DFT results

According to evGW0 from r2SCAN, ZrNCl in R-3m has a least direct gap by evGW0 of 3.56 eV. In experiments on it, the smallest direct gap is 3.4 eV (at an unstated temperature, by optical absorption).
At the r²SCAN level, Mn₂FePb₃ in Cmmm, orthorhombic shows a net magnetic moment of 1.66 μB/atom.
According to r2SCAN+rVV10, ordered In₀.₇₅Al₀.₂₅As in I-42m, tetragonal has a shear modulus of 32 GPa and a Young's modulus of 82 GPa.
According to r2SCAN+rVV10, CIF₃ in Cmce, orthorhombic has a formation energy of -1.33 eV/atom.
At the r²SCAN level, the (101) surface of Y₁₂Cu₅Bi in Immm, orthorhombic shows a surface energy of 1.00 J/m2.
At the r2SCAN0 level, BaMg₂(PO₄)₂ in P-3, trigonal shows a net magnetic moment of 0.00 μB/atom.
According to r²SCAN, AgNb₃O₈ in Ibam, orthorhombic has a net magnetic moment of 0.00 μB/atom.
At the RPBE level, the (01-15) surface of TcCo₂Ga₄ in R-3m, rhombohedral shows an adsorption energy of C by RPBE of 2.33 eV.
At the r²SCAN level, MnB₄ in Pnnm, orthorhombic (no spin) shows a volume of 7.2 Å³/atom. In the lab, MnB4 (C2/m) shows a volume of 7.33 Å³/atom (diffraction).
At the r²SCAN level, the (011) surface of Sc₆MnRu₅ in Immm, orthorhombic (remark: on (011), O next to Sc, H to Ru and Sc) shows an energy of H2O's fragments side by side in r2SCAN of -2.72 eV.
According to r2SCAN+U, Y₂V₃O₉ in P2₁, monoclinic has a volume of 11.4 Å³/atom.
At the r²SCAN level, the (110) surface of Ir₂ZnSi in Fm-3m, cubic (remark: on (110), O next to Si, H to Ir) shows a barrier to splitting gaseous H2O in r2SCAN of 0.43 eV, a barrier to splitting adsorbed H2O in r2SCAN of 0.89 eV, a transition-state energy for splitting H2O in r2SCAN of 0.435 eV and an energy of H2O's fragments side by side in r2SCAN of -0.79 eV.